| formula | space group | method | cell volume per atom [Å^3/atom] | expt. |
|---|---|---|---|---|
| C10H12N2 | P21/c | rVV10 | 8.5 | volume = 9.28 Å³/atom (298 K, diffraction) |